Simulation summary

Q: What does r2SCAN+D4 give for InGaS2 (No. 160) (-1% isotropic strain within the (0001) plane) (remark: doubtful)?
A: The conduction-band effective mass is 0.20 mₑ.

Q: What does SevenNet-l3i5 (machine-learned potential) give for MoRu3 (P63/mmc) (-1.5% biaxial strain in the (0001) plane)?
A: The atomic volume is 14 Å^3/atom.

Task: estimate the DFT-PBE result for an isolated sheet of germanium(II) sulfide (strained +1.5% along both in-plane axes).
Answer: electron affinity (EA) 3.3 eV

Task: estimate the r2SCAN+D3(BJ) result for Mo3SnS8 (No. 187) (+1% isotropic strain within the (0001) plane).
Answer: calculated energy gap 0.2 eV

Q: What does DFT-HSE06 give for 6H-carborundum (No. 186) (ε_biax = +1.6% in the (0001) plane, all other strains zero)?
A: The calculated minimum direct band gap is 4.155 eV.
Experiment gives unstrained SiC (cubic, F-43m) a smallest direct gap of 6.0 eV (300 K).

Q: What does DFT-PBE give for NbWMo6 (No. 47) (uniaxial [100] strain of +1.2%)?
A: The atomic volume is 16 Å^3/atom.

Task: estimate the DFT-PBEsol result for layered LiCoO2 (R-3m).
Answer: atomic volume 8 Å^3/atom
Experimentally, it has a volume of 8.04 Å³/atom (298 K, diffraction).

Q: What does DFT-PBE give for GeScGaS4 (No. 119)?
A: The DOS within ~0.2 eV of E_F is 0.184 states/eV per atom.

Q: What does DFT-PBE give for cubic barium metatitanate (-2% isotropic strain within the (111) plane)?
A: The atomic volume is 13 Å^3/atom.
Experiment gives unstrained BaTiO3 (Pm-3m) a volume of 12.89 Å³/atom (diffraction).

Task: estimate the HSE06@PBE result for GaAlN2 (No. 156) (-1% isotropic strain within the (0001) plane).
Answer: calculated energy gap 3.8 eV

Q: What does DFT-PBEsol give for Ba2LaTaO6 (No. 12)?
A: The ⟨d⟩ from the La site to its 6 NNs is 2.369 Å.

Task: estimate the rev-vdW-DF2 result for PbZnSSe (No. 186) (lattice parameters set to PbCdSSe values) (remark: doubtful).
Answer: conduction-band effective mass 0.16 mₑ